With HSE06, we obtain for LiPbF3 [Pm-3m] a theoretical direct gap E_g,dir of 5.187 eV. Calculations on rock-salt LiCl [Fm-3m] (+1.5% biaxial strain in the (110) plane) with PET-MAD-S 1.6 (machine-learned potential) yield a V/N of 17.1 Å3/atom. In experiments on unstrained LiCl (Fm-3m), the volume is 17.00 Å³/atom (diffraction). With LAK, we obtain for SnSi5 [I-4m2] a formation energy from the elements of 0.12 eV per atom. With vdW-DF-C09, we obtain for Ag3Al [Fm-3m] a DOS within ~0.2 eV of E_F of 0.261 states/eV per atom and a mean carrier speed at the Fermi energy of 13.54 10⁵ m/s. With PET-OMAD-S (machine-learned potential), we obtain for Ga2AsN [P-4m2] a bulk modulus of 104 GPa. With PBEsol, we obtain for Ga2AlN3 [P3m1] (under biaxial strain of +3% in the (0001) plane) a bulk modulus of 156 GPa. Calculations on SrB2SnO6 [R-3] (on the lattice of CaB2SnO6) with PBE0@PBE yield a theoretical band gap E_g of 7.09 eV. With LDA, we obtain for tetragonal PbTiO3 [P4mm] (at 10 GPa) a V/N of 11.3 Å3/atom. Experimentally, PbTiO3 (P4mm) at ambient pressure has a volume of 12.67 Å³/atom (158 K, diffraction). With PBEsol, we obtain for hcp Y a mass density of 4.721 g/cc, a ⟨d_NN⟩ of 3.475 Å, a lattice constant a of 3.602 Å, a unit-cell parameter c of 5.567 Å and a mean distance d_avg of the 12 nearest atoms from the Y site of 3.538 Å. In the lab, it shows a density of 4.47 g/cm³ (hcp, 298 K) and a = 3.65, c = 5.73 Å (293 K). Calculations on InAlP2 [P-4m2] (on the lattice of GaAlP2) with GW (G0W0 from PBE) yield a theoretical direct gap E_g,dir of 2.425 eV. As measured, Al0.5In0.5P (alloy, F-43m) has a smallest direct gap of 2.69 eV (film, 5 K). Calculations on Na2HI [P4/mmm] with MS2 yield a m_e* of 0.44 m_e. With PBE, we obtain for LiGaAs [P63/mmc] (remark: doubtful) a DOS within ~0.2 eV of E_F of 0.180 states/eV per atom. Calculations on PbHCl [P4/nmm] with PBEsol yield a V/N of 18.5 Å3/atom. Calculations on LiMgAs [F-43m] (at 10 GPa) with PBEsol yield a lattice constant a of 5.860 Å, a mass density of 3.504 g/cc, a ⟨d_NN⟩ of 2.538 Å, a minimum first-shell distance around As of 2.538 Å, a largest As–ligand distance in the first coordination shell of 2.538 Å and a ΔV/V of -14.02 %. In the lab, LiMgAs (MgAgAs type, F-43m) at ambient pressure shows a = 6.181 Å. Calculations on GaAlN2 [R-3m] with LAK yield a V/N of 8.9 Å3/atom. Calculations on body-centered cubic Nb with r²SCAN (remark: doubtful) yield a ρ(300 K) of 19.3 micro-ohm cm. Experimentally, Nb (Im-3m) has a resistivity of 12.5 μΩ cm (273.15 K, high purity). Calculations on rhombohedral LaOF with PET-OMAD-S (machine-learned potential) (remark: without LO-TO splitting) yield a highest Γ-point phonon frequency of 395 cm-1. Calculations on AlB2-type TaB2 [P6/mmm] with r²SCAN yield a bulk modulus of 316 GPa. In the lab, TaB2 (P6/mmm) shows a bulk modulus of 336.3 GPa (AlB2-type hexagonal, powder, equation of state from high-pressure X-ray diffraction). With PBE, we obtain for Mg2ZnO3 [I4/mmm] a m_e* of 0.29 m_e. With PBEsol, we obtain for TiTaSi2 [P4/mmm] a V/N of 16.3 Å3/atom. Calculations on Si2CSn [Fmm2] (+2% uniaxial strain parallel to [001]) with PBEsol yield a speed of sound (shear waves, polycrystal) of 3.555 km/s and an elastic Debye temperature θ_D of 443.3 K. Calculations on In2AlN3 [I-4m2] with PBEsol yield a hole effective mass m_h* harmonically averaged over directions of 0.180 m_e. Calculations on brucite MgH2O2 [P-3m1] with GW (G0W0 from PBE) yield a theoretical band gap E_g of 7.62 eV. With PBE, we obtain for ScAlN2 [R-3m] (+1.12% [0001]/[11-20] shear strain) an E(ε) − E(0) of 0.518 meV atom⁻¹ and a τ_shear of 1.481 GPa.